Computed values

[EAM (force field)] NiCuAl3 [P3m1, #156]: V/N = 15.9 A^3/atom
[PBEsol] Sr4Ti3O10 [I4/mmm, #139], -0.8% uniaxial strain parallel to [100]: V/N = 12.4 A^3/atom
[PBE+D3(BJ)] InOBr [Pmmn], +4.5% uniaxial strain along [010]: V/N = 22.1 A^3/atom
[SevenNet-l3i5 (machine-learned potential)] orthorhombic PtSi [Pnma]: V/N = 15.4 A^3/atom; vs experiment: volume 14.95 Å³/atom (diffraction)
[r2SCAN] SiGeP2O [P2_1, #4], +1.5% (010) biaxial strain: V/N = 19.7 A^3/atom
[PBEsol] Co2Cu [P-3m1, #164], +3% (0001) biaxial strain: V/N = 11.2 A^3/atom
[r2SCAN] ZrSiC2 [P4/mmm]: V/N = 11.4 A^3/atom
[MEAM (force field)] L12 MnNi3: V/N = 11.3 A^3/atom; vs experiment: volume 11.60 Å³/atom (diffraction)
[PBEsol] stishovite (SiO2) [P42/mnm], -1.5% uniaxial strain along [100]: V/N = 7.8 A^3/atom; vs experiment: unstrained SiO2 (P42/mnm): volume 7.76 Å³/atom (diffraction)
[MACE-MPA-0 (machine-learned potential)] Fe2O3 [R-3c], +0.5% biaxial strain in the (10-10) plane: V/N = 11.0 A^3/atom; vs experiment: unstrained Fe2O3 (C2/c): volume 10.07 Å³/atom (293 K, diffraction)
[PBE+D3(BJ)] NbMo3Te8 [Pm]: V/N = 24.4 A^3/atom
[PBEsol] Fe2CoNi9 [Cmmm]: V/N = 10.5 A^3/atom
[r2SCAN] BaCaHf2O6 [P4/mmm, #123]: V/N = 14.1 A^3/atom
[PBEsol] Rb2Ge2Br3I3 [Cm]: V/N = 37.0 A^3/atom
[PBE+D3(BJ)] 1T-NiTe2 [P-3m1], +1.5% biaxial strain in the (10-10) plane: V/N = 22.2 A^3/atom; vs experiment: unstrained NiTe2 (P-3m1): volume 22.94 Å³/atom (diffraction)
[PBEsol] Bi2Sb2P3I3 [Cm]: V/N = 30.5 A^3/atom
[PET-OMAD-S+D3(BJ) (machine-learned potential)] LiGaS2 [P-3m1], -1.5% biaxial strain in the (0001) plane: V/N = 15.1 A^3/atom; vs experiment: unstrained LiGaS2 (Pna21): volume 19.90 Å³/atom (diffraction)
[r2SCAN] Al2AsSb [P3m1], +2% uniaxial strain along [1-100]: V/N = 26.4 A^3/atom
[GFN1-xTB (tight binding)] Al3P2As [Pmm2, #25]: V/N = 21.4 A^3/atom
[MACE-MPA-0+D3(BJ) (machine-learned potential)] ordered Zr0.5Hf0.5O2 [P2_1/c, #14], -1.5% uniaxial strain parallel to [001]: V/N = 12.8 A^3/atom
[CHGNet 0.3.0 (machine-learned potential)] ordered Ta0.5Nb0.5O2 [Cmmm, #65]: V/N = 12.2 A^3/atom
[PBE] VNiGe [Pnma, #62]: V/N = 13.1 A^3/atom
[bond-order (force field)] ZnTe [F-43m], +0.75% biaxial strain in the (001) plane: V/N = 27.5 A^3/atom; vs experiment: unstrained ZnTe (F-43m): volume 28.08 Å³/atom (diffraction)
[PBE+U] Na4Fe3ZnF12 [Im-3m]: V/N = 13.8 A^3/atom